r2SCAN gives Fr<sub>2</sub>CuAgTiS<sub>4</sub> in C222 an a-axis lattice constant of 6.084 Å, a b of 14.23 Å, a lattice parameter c of 5.717 Å, a crystallographic density D<sub>x</sub> of 5.325 g/cm3, a ⟨d<sub>NN</sub>⟩ of 2.619 Å and a shortest S–X distance (X in the first shell) of 2.287 Å.
PBEsol predicts that VRhZn in P4/nmm has a cell volume per atom of 13.2 Å³/atom.
r2SCAN gives La3As2Se in Immm (remark: without LO-TO splitting) a top zone-centre optical mode of 167 cm-1.
HSE06 gives B7NP6 in I-4m2 (-1.2% uniaxial strain along [001]) an a-axis lattice constant of 3.124 Å, a lattice parameter c of 30.39 Å, a crystallographic density D<sub>x</sub> of 3.084 g/cm3, a ⟨d<sub>NN</sub>⟩ of 1.892 Å, a shortest P–X distance (X in the first shell) of 1.923 Å and a maximum distance from P to its first-shell neighbors of 1.930 Å.
PET-OMAD-S (machine-learned potential) predicts that NbV<sub>2</sub>B<sub>6</sub> in P6/mmm has an elastic stiffness coefficient c<sub>44</sub> of 216.9 GPa, an isotropic Poisson ratio (VRH) of 0.191, a longitudinal acoustic velocity (polycrystalline average) of 9.417 km/s, a v<sub>t</sub> (polycrystal) of 5.819 km/s and an elastic Debye temperature θ<sub>D</sub> of 947.5 K.
r2SCAN predicts that LuIn<sub>2</sub>AuO<sub>6</sub> in P-1 (remark: without LO-TO splitting) has a top zone-centre optical mode of 650 cm-1.
PBEsol predicts that AuNa<sub>3</sub> in I4/mmm has a cell volume per atom of 23.7 Å³/atom.
rev-vdW-DF2+SOC gives SrNiAu<sub>2</sub> in R3m an electronic DOS in a window of about ±0.2 eV centered on the Fermi energy of 0.552 states/eV per atom.
Measurements on Bi2WO6 (Pca21) at ambient pressure find a volume of 13.53 Å³/atom (296 K, diffraction). PET-OMat-S (machine-learned potential) gives Bi2WO6 in Aea2 (at 2 GPa) a cell volume per atom of 14.0 Å³/atom.
LDA predicts that CaPtNiSi<sub>2</sub> in I-4m2 has an electronic DOS in a window of about ±0.2 eV centered on the Fermi energy of 0.563 states/eV per atom.
WC gives HfV<sub>2</sub>C in Cmmm an electronic DOS in a window of about ±0.2 eV centered on the Fermi energy of 0.830 states/eV per atom and a Fermi velocity averaged over the Fermi surface of 2.537 10⁵ m/s.
HSE06 gives LaHg<sub>3</sub>Al in I4mm ((001) biaxial strain, ε<sub>∥</sub> = +1%, ε<sub>⊥</sub> = 0) an electronic DOS in a window of about ±0.2 eV centered on the Fermi energy of 0.341 states/eV per atom.
r2SCAN predicts that In<sub>3</sub>Ir<sub>2</sub>Ag in P4/mmm (fixed Cd<sub>3</sub>Ir<sub>2</sub>Ag cell) has an electronic DOS in a window of about ±0.2 eV centered on the Fermi energy of 0.512 states/eV per atom.
EAM (force field) predicts that AgCu5 in P4/mmm (at 10 GPa) has a cell volume per atom of 12.0 Å³/atom.
SevenNet-0 (machine-learned potential) predicts that CsCdBiBr<sub>6</sub> in P312 has a compression modulus of 10 GPa.
WC gives AuZn<sub>5</sub> in P-62m a calculated energy gap of 0.00 eV.
PBEsol gives BaSb<sub>2</sub>O<sub>6</sub> in C2/m a modulus of rigidity (Hill average) of 39.62 GPa, a VRH Young's modulus of 102.3 GPa, a largest normal-mode wavenumber at the simulation cell's Brillouin-zone center of 755.5 cm-1, an isotropic Poisson ratio (VRH) of 0.291, a longitudinal acoustic velocity (polycrystalline average) of 4.965 km/s and a v<sub>t</sub> (polycrystal) of 2.697 km/s.
PBEsol+D3(BJ) predicts that CsCdGaCl6 in P312 has a cell volume per atom of 30.0 Å³/atom.
HSE06 predicts that MnRh<sub>2</sub>In in R-3m has a cell volume per atom of 15.4 Å³/atom.
Experimentally, V2O5 (Pmmn) has a band gap of 2.2 eV (indirect). r²SCAN+D3(BJ) predicts that alpha-V<sub>2</sub>O<sub>5</sub> in Pmmn has a calculated energy gap of 2.11 eV.
LDA predicts that ZrPt<sub>2</sub>S<sub>2</sub>Se<sub>4</sub> in Cm (remark: doubtful: it includes the strain energy of another functional's geometry) has an enthalpy of formation of -0.75 eV/atom.
As measured, BiNbO4 (Pnna) has a highest zone-centre phonon of 894 cm⁻¹ (powder, Raman scattering at room temperature). r2SCAN predicts that BiNbO<sub>4</sub> in C2/c (remark: without LO-TO splitting) has a top zone-centre optical mode of 759 cm-1.
HSE12s predicts that SrLaAu<sub>2</sub>P<sub>2</sub> in P-3m1 (-2.4% strain applied along the [11-20] axis) has a calculated energy gap of 0.00 eV.
PET-MAD-S 1.6 (machine-learned potential) predicts that TaNbCuAl<sub>3</sub> in R3m (-2% strain applied along the [1-100] axis) has a lowest Γ-point phonon frequency excluding acoustic modes (imaginary reported as negative) of 119.1 cm-1.